Simulation summary

- CdZn2S3(100) surface (#119), 3.9 Å thin film: CHGNet 0.3.0 (machine-learned potential) surface energy γ 0.26 J/m^2
- Fe3CoPdNi (Amm2), (010) surface, 5.5 Å film: PBEsol maximum spin magnetic moment on a single atom 3.029 Bohr magnetons
- AgCuPdSn (Pmn21): PBEsol DOS within ~0.2 eV of E_F 0.365 states/eV per atom
- In8Te2Se3S3 (#156): PET-OMat-S+D3(BJ) (machine-learned potential) G_VRH 14.02 GPa, Hill-averaged Young's modulus 35.84 GPa, single-crystal elastic constant C11 61.11 GPa, single-crystal elastic constant C12 23.18 GPa, single-crystal elastic constant C13 13.72 GPa, single-crystal elastic constant C33 33.00 GPa
- Co3Ni2Si10(100) surface (#12), 11.0 Å thin film: LDA DOS within ~0.2 eV of E_F 0.372 states/eV per atom
- CdZnSeTe(11-20) surface (#160), 8.6 Å thin film: PBEsol surface energy γ 0.32 J/m^2
- HfS2 (P63/mmc): PBE+D3(BJ) (remark: doubtful) DOS within ~0.2 eV of E_F 0.098 states/eV per atom
- GaAl2P3(010) surface (#44), 11.6 Å thin film: WC (remark: doubtful: it includes the strain energy of another functional's geometry) surface energy γ 1.02 J/m^2
- NaAg3Ge2S6 (#1): r2SCAN D_calc 4.141 g cm⁻³, average nearest-neighbor distance 2.320 angstrom, cell parameter a 6.326 angstrom, b lattice parameter 7.019 angstrom, unit-cell edge length c 7.053 angstrom, mean Ag–neighbor distance (4 nearest neighbors) 2.578 angstrom
- Ga4Sb3P (#215): PET-MAD-S 1.6 (machine-learned potential) V/N 26.5 Å³ per atom
- Zn4S3Se(11-20) surface (#156), 3.8 Å thin film: revPBE ionization energy 6.00 eV
- TiGe2O6(001) surface (#5), 5.9 Å thin film: revTPSS (remark: doubtful: it includes the strain energy of another functional's geometry) surface energy γ 1.50 J/m^2
- Cs6Cl5Br (#65): PBEsol+D3(BJ) theoretical largest gap near E_F 5.048 eV, theoretical electronic gap between occupied and empty levels 5.048 eV
- rock-salt SnTe (Fm-3m), (001) surface, 16.0 Å film: LDA E_vac − E_CBM 4.10 eV [experiment: SnTe (Fm-3m): electron affinity = 4.2 eV (8e+20 carriers per cm³, from Al-Al2O3-SnTe junction, tunnelling)]
- InAlP2(11-20) surface (#156), 14.0 Å thin film: PBEsol theoretical smallest direct gap 1.627 eV [experiment: Al0.5In0.5P (alloy, F-43m): smallest direct gap = 2.61 eV (film, 6e+17 carriers per cm³, p-type cladding layer in laser structure, photoreflectance)]
- TiO2-II, Pd atom occupying a Ti lattice site (PdTi), 1/8 substitution: HSE06 theoretical largest gap near E_F 2.706 eV, theoretical electronic gap between occupied and empty levels 2.706 eV [experiment: TiO2 (Pbcn): band gap = 3.18 eV (powder, nanostructure, valence-loss EELS and UV-VIS diffuse reflectance)]
- WC-type MoN (P-6m2), (11-20) surface, 8.5 Å film: r2SCAN DOS within ~0.2 eV of E_F 0.553 states/eV per atom
- SnZrTeSSe2, sheet: PBE (remark: doubtful) WF 5.44 eV
- FePt2Ni (#47): PBEsol V/N 13.1 Å³ per atom
- Ta2Nb2C3 (#160), neutral Ta interstitial (Ta_i), simulation box of 28 atoms: PBEsol DOS within ~0.4 eV of E_F 0.386 states/eV per atom
- Ti2Ag (I4/mmm), under +2% of biaxial strain in the (001) plane: PBEsol cell parameter a 2.957 angstrom, unit-cell edge length c 11.49 angstrom [experiment: unstrained Ti2Ag (MoSi2 type (C11b), I4/mmm): a = 2.95 Å]
- Ge2SnSiO8 (#71), neutral Ge-site vacancy (VGe), simulation box of 36 atoms: PBEsol average outward movement of the atoms coordinating the defect site 0.104 angstrom, maximum displacement of a host atom from its unrelaxed position 0.244 angstrom
- ScGaAl2N4 (#6), neutral Al-site vacancy (VAl) (site 2 of 2), simulation box of 32 atoms: r2SCAN+D3(BJ)-ATM net magnetic moment of the simulation cell (spin only) 3 Bohr magnetons, maximum spin magnetic moment on a single atom 0.585 Bohr magnetons
- Bi2Sb2TeSe5 (#6): PBE+D3(BJ) heat of formation -0.31 eV atom⁻¹